DFT results

Ir₄CoAl₅ in P4/mmm was studied in r²SCAN, where its volume equals 13.0 Å³ per atom.
Within GFN1-xTB (tight binding), ordered ZrS₁.₅Se₀.₅ in Fmm2 (8 GPa) is found to have a volume of 17.7 Å³ per atom.
Within GGA-PBEsol, η-AuSn4 in Ccce is found to have a volume of 24.9 Å³ per atom. Experiment gives AuSn4 (Aea2) a volume of 24.84 Å³/atom (diffraction).
CaAg₂ in Imma (biaxially strained by -1% in the (001) plane) was studied in GGA-PBEsol, where its volume equals 22.1 Å³ per atom. In the lab, unstrained CaAg2 (Imma) shows a volume of 23.05 Å³/atom (diffraction).
Within HSE06+D3(BJ), TaWSSe₃ in P3̄m1 (8 GPa) is found to have a volume of 17.5 Å³ per atom.
Within HSE, MnZnF₄ in P2₁2₁2 is found to have a volume of 12.3 Å³ per atom.
Within HSE, LiNb₁₃O₃₃ in C2/m is found to have a volume of 13.9 Å³ per atom.
Within GGA-PBEsol, TaVB₄ in Pmma is found to have a volume of 8.4 Å³ per atom.